DFT results

At the rev-vdW-DF2 level, trigonal GeBi3SbTe7 (P3m1, no. 156) (at p = 2 GPa) shows an atomic volume of 31.3 A^3/atom.
At the Stillinger-Weber (force field) level, Zn6S5Se (P3m1) (+0.75% biaxial strain in the (0001) plane) shows an atomic volume of 20.5 A^3/atom.
At the PET-MAD-S 1.6+D3(BJ) (machine-learned potential) level, tetragonal NbP (I41md, no. 109) ((100) plane strained biaxially by -4.5%) shows an atomic volume of 14.8 A^3/atom.
According to PBE, rutile HfO2 has an atomic volume of 12.7 A^3/atom. In experiments on HfO2 (P21/c), the volume is 11.53 Å³/atom (diffraction).
At the vdW-DF level, monoclinic Li3Al2Bi2 (C2/m, no. 12) shows an atomic volume of 25.6 A^3/atom.
At the PBEsol level, rhombohedral Ga5P2As3 (R3m, no. 160) shows an atomic volume of 21.6 A^3/atom.
According to SevenNet-0+D3(BJ) (machine-learned potential), γ-Si3N4 (Fd-3m, no. 227) (at p = 15 GPa) has an atomic volume of 8.0 A^3/atom. As measured, Si3N4 (P63/m) at ambient pressure has a volume of 10.39 Å³/atom (200 K, diffraction).
At the PET-OMat-S (machine-learned potential) level, tetragonal ZrTiS4 (P-4m2, no. 115) (at p = 8 GPa) shows an atomic volume of 18.2 A^3/atom.
At the PET-OMAD-S (machine-learned potential) level, rhombohedral Hf5CN4 (R-3m, no. 166) ((0001) plane strained biaxially by -3.6%) shows an atomic volume of 11.1 A^3/atom.
At the PBEsol level, rhombohedral Mn2Ni4InGa (R-3m, no. 166) shows an atomic volume of 12.4 A^3/atom.
According to LDA, CuPF4 (Cmmm) (at 12 GPa) has an atomic volume of 10.8 A^3/atom.
According to PBEsol, Al2PAs (P3m1) (-2.4% uniaxial strain along [0001]) has an atomic volume of 21.4 A^3/atom.
According to LDA, Sr2HfSnO6 (Fm-3m) has an atomic volume of 13.3 A^3/atom.
At the LDA level, orthorhombic Ir2NiCuAl4 (Cmmm, no. 65) shows an atomic volume of 12.5 A^3/atom.
According to SevenNet-l3i5 (machine-learned potential), orthorhombic PbCl2 (+1.6% strain applied along the [100] axis) has an atomic volume of 28.4 A^3/atom. As measured, unstrained PbCl2 (Pnma) has a volume of 25.91 Å³/atom (diffraction).
At the PBE level, tetragonal NaTlSn2As4 (I-4, no. 82) (at p = 3 GPa) shows an atomic volume of 29.0 A^3/atom.